orthorhombic KCuS (Cmcm) by r²SCAN+rVV10 -> V/N 24.1 Å^3/atom
B31 NiSi by r2SCAN -> V/N 11.9 Å^3/atom [lab value: volume 12.15 Å³/atom (diffraction)]
trigonal Cs3K(TeO3)2 (P-3) by r²SCAN+rVV10 -> V/N 23.4 Å^3/atom
orthorhombic Cu2SiSeS2 (Cmc21) by HSE06+D3 -> V/N 18.1 Å^3/atom
monoclinic InAlF4 (C2/c) by r2SCAN -> V/N 13.4 Å^3/atom
In3Ti8O4Te8 (P4/mmm) by r2SCAN -> V/N 24.1 Å^3/atom
TcTeS (F-43m) by r²SCAN+rVV10 -> V/N 21.3 Å^3/atom
trigonal LiCaTeI (P-3m1) by r²SCAN+rVV10 -> V/N 31.7 Å^3/atom